Nb2WAu2 in I4/mmm by DFT-PBEsol (remark: without LO-TO splitting) → ω_max(Γ) 220 1/cm
half-Heusler ZrPtPb by PET-OMat-S (machine-learned potential) → polycrystalline shear modulus in the Voigt-Reuss-Hill approximation 56.43 GPa, Hill Young's modulus EH 146.2 GPa, elastic constant C11 183.6 GPa, elastic constant C12 86.58 GPa, elastic constant C44 62.41 GPa, Poisson's ratio νH in the Hill approximation 0.295
Cu3TaSe4 in P-43m by evGW@r2SCAN → theoretical smallest valence-to-conduction band gap at the same k-point 1.318 eV
Bi6WO12 in R-3 by DFT-PBEsol → lowest zone-centre optic mode frequency (negative when imaginary) 67.36 1/cm, mean clamped-ion dielectric constant 7.137, directionally averaged long-wavelength refractive index 2.672, ne − no -0.085
FeSi in P6/mmm by DFT-PBEsol → formation energy from the elements -0.41 eV atom⁻¹; vs experiment: FeSi (FeSi type, P213): formation enthalpy -19.2 kcal/mol
10H-SiC in P3m1, +1% uniaxial strain along [0001] by DFT-r2SCAN → mean atomic volume 10.4 A^3/atom; vs experiment: unstrained SiC (P3m1): volume 10.34 Å³/atom (diffraction)
LuAl in Pm-3m by DFT (LDA) → density of states within about 0.2 eV of the Fermi energy 0.379 states/eV per atom, average vF 6.418 10⁵ m/s, polycrystalline shear modulus in the Voigt-Reuss-Hill approximation 41.08 GPa, Hill Young's modulus EH 104.9 GPa, elastic constant C11 95.83 GPa, elastic constant C12 69.83 GPa
Mo2SSeTe2 in R3m, -1.2% biaxial strain in the (0001) plane by revPBE0 → theoretical electronic band gap 1.74 eV
Na3WO3F3 in R3 by PET-OMat-S+D3(BJ) (machine-learned potential) (remark: without LO-TO splitting) → ω_max(Γ) 877 1/cm
BaPb2N2 in P-3m1, on the lattice of BaCd2N2 by HISS+SOC → theoretical electronic band gap 0.54 eV
Na3RbAg2Bi2 in Pm by DFT (LDA) → formation energy from the elements -0.26 eV atom⁻¹
LuCuS2 in P3m1 by SevenNet-0+D3(BJ) (machine-learned potential) → lowest zone-centre optic mode frequency (negative when imaginary) 87.63 1/cm
SrCaTe2 in R-3m by DFT-PBEsol → mean atomic volume 33.5 A^3/atom
MgTi2Ir3 in P4/mmm by BEEF-vdW → density of states within about 0.2 eV of the Fermi energy 0.618 states/eV per atom
KBaP in F-43m by DFT-HSE06 (remark: without LO-TO splitting) → ω_max(Γ) 176 1/cm
W3MoS8 in Pmm2 by MN15 → theoretical electronic band gap 2.77 eV; vs experiment: Mo0.25W0.75S2 (alloy, P63/mmc): band gap 2.27 eV (1 layer, 300 K, scanning tunnelling spectroscopy)